DFT results

PET-OMat-S (machine-learned potential) run on Pt10Tl2AsP (space group Pmmm) finished: formation energy = -0.19 eV per atom
PET-OMat-S (machine-learned potential) run on Ti2Nb2C3N (space group I4/mmm) finished: formation energy = -0.92 eV per atom
PBE run on BaSr3H6N2Se12 (space group P-6) finished: formation energy = -0.46 eV per atom
PBE run on rutile titania (remark: doubtful: it includes the strain energy of another functional's geometry) finished: formation energy = -2.99 eV per atom [measured: formation enthalpy = -943.9 kJ/mol (298 K, CODATA review of thermochemical data)]
PBEsol run on Ca2AgGe (space group Amm2) finished: formation energy = -0.45 eV per atom
PBE run on zinc telluride (ZnTe) finished: formation energy = -0.46 eV per atom [measured: formation enthalpy = -30 kcal/mol (298 K)]
PBE run on W2GeSi3 (space group Amm2) (remark: doubtful: it includes the strain energy of another functional's geometry) finished: formation energy = -0.21 eV per atom
revTPSS run on Y2Sc2AlInN6 (space group P2/m) (remark: doubtful: it includes the strain energy of another functional's geometry) finished: formation energy = -1.29 eV per atom
LDA run on HZO (HfZrO4) (space group Pc) finished: formation energy = -3.91 eV per atom
PBEsol run on In3GaSeS3, sheet finished: formation energy = -0.54 eV per atom
PET-OMat-S (machine-learned potential) run on Mg2SiSe6S (space group R3), freestanding sheet, 1-layer-thick film (remark: doubtful: it includes the strain energy of another functional's geometry) finished: formation energy = -0.50 eV per atom
MS2 run on Ta2CAl (space group R-3m) (remark: doubtful: it includes the strain energy of another functional's geometry) finished: formation energy = -0.41 eV per atom